Zr2TiI6 (P-3m1, trigonal); r2SCAN+rVV10; ΔE_f: -0.98 eV/atom
LaLuS3 (Cmcm, orthorhombic); DD-RSH-CAM with spin-orbit coupling; computed E_g: 1.82 eV
rhombohedral MoB2; GGA-PBEsol; V/N: 9.0 Å3/atom [experimental value: MoB2 (P6/mmm): volume 8.27 Å³/atom (diffraction)]
RbNaIn2Te4 (I422); r2SCAN+rVV10; total magnetic moment per atom: 0.00 μB per atom
BaAg2As2 (I4/mmm, tetragonal); HSEsol; ΔE_f: -0.59 eV/atom
RaBaHf2O6 (P63/mmc); DD-r2SCANH with spin-orbit coupling; DD-r2SCANH minimum direct gap minus fundamental gap: 0.00 eV
Tm2Ir3Cu (R-3m); r²SCAN; V/N: 16.9 Å3/atom
CsGa27Ge25Te26 (R3, rhombohedral); r2SCAN+rVV10; shear modulus: 11 GPa; Young modulus: 26 GPa
NaFeO2 (Cc, monoclinic); r2SCAN+U; total magnetic moment per atom: 0.00 μB per atom [experimental value: NaFeO2 (R-3m): saturation moment per atom 1.25 μB (in a saturating field, pulsed-field magnetization to 25 T)]
Y4Cu4O9 (R3m, rhombohedral); r²SCAN; ΔE_f: -2.49 eV/atom
KGaGe (P-6m2, hexagonal); r²SCAN; bulk modulus K: 34 GPa
Te2O5 (P21); GGA-PBE; density: 5.25 g/cc; energy relative to competing phases: -6 meV/atom; atomization energy per atom: 3.80 eV/atom [experimental value: density 5.69 g/cm³]
Ni2CuZn (I4/mmm); r2SCAN+rVV10; total magnetic moment per atom: 0.00 μB per atom
KCuTiS3 (Cmcm); r²SCAN; density: 3.40 g/cc; atomization energy per atom: 4.34 eV/atom; electronic DOS g(E_F): 0.06 per eV per atom
NiPtO2 (R-3m), double counting: fixed, kelvin: 600; PBEsol+DMFT at 600 K with a fixed double counting; proportion of states on the magnetic ions at the poorer edge of the DMFT band gap, defined as 0 if the gap is absent or set by a broad band: 0.0 %
Na3Ag2Cu(CN)6 (C2/m, monoclinic); HSE; computed E_g: 3.64 eV
Ce3Ga2B12 (I4/mmm, tetragonal); r²SCAN (remark: the magnetic order is undecided); maximum magnetic moment on an individual atom: 0.94 Bohr magnetons; μ_0M_s: 0.00 T; Fermi-level spin polarization magnitude: 0.0 %; energy by which FM order is favored over the best competing order: -2 meV per magnetic atom
MnCo4Ga2Al (I4/mmm, tetragonal); r²SCAN; maximum magnetic moment on an individual atom: 3.23 Bohr magnetons; μ_0M_s: 0.64 T; Fermi-level spin polarization magnitude: 33 %; energy by which FM order is favored over the best competing order: 38.3 meV per magnetic atom
HgMoF6 (R-3, rhombohedral); r2SCAN+U; V/N: 15.0 Å3/atom
Te (I4/mmm, tetragonal); GGA-PBE; density: 6.58 g/cc; atomization energy per atom: 2.29 eV/atom; electronic DOS g(E_F): 0.73 per eV per atom [experimental value: Te (P3121): density 6.237 g/cm³ (293 K), cohesive energy 47 kcal/mol]
KMnCl3 (Imma, orthorhombic); HSE; computed E_g: 5.40 eV
BSF (P3m1, trigonal); r2SCAN+rVV10; static ε_r: 5.1
TiGe2O6 (Pmn21); r²SCAN; total magnetic moment per atom: 0.00 μB per atom
CuTa2NbS6 (P6322), no spin; r2SCAN+rVV10; V/N: 17.6 Å3/atom